Ni₄PdCo₂Pt (space group Pmmm, orthorhombic), ε_[100] = -0.5%, uniaxial
functional: MS-PBEl
remark: doubtful: the cells may be in different spin or electronic states, so their differences needn't come from the stated change
mean density of states in a window of roughly ±0.2 eV centred on EF: 0.849 states/eV per atom
spin polarisation near the Fermi level: -66.00 %
largest local spin magnetic moment μ_spin: 2.058 μB

La₅As₄Bi (space group I4/mmm, tetragonal)
functional: hybrid DFT (HSE06)
remark: doubtful: it includes the strain energy of another functional's geometry
enthalpy of formation: -1.70 eV atom⁻¹

WMn₃O₆ (space group R-3, rhombohedral), ε_[11-20] = -1.5%, uniaxial
functional: DFT (r2SCAN)
remark: not the ground state
largest local spin magnetic moment μ_spin: 4.493 μB
elastic strain energy: 1.165 meV per atom
uniaxial stress (tension positive): -1.988 GPa
expt.: unstrained WMn3O6 (Ni3TeO6-type, R3): ordered moment = 4.4 μB (for Mn, 5 K, neutron powder diffraction)

Hf3Zr3PdSb2 (space group P-62m), +3% biaxial strain in the (0001) plane
functional: PET-OMAD-S (machine-learned potential)
volume per atom: 21.6 Å3/atom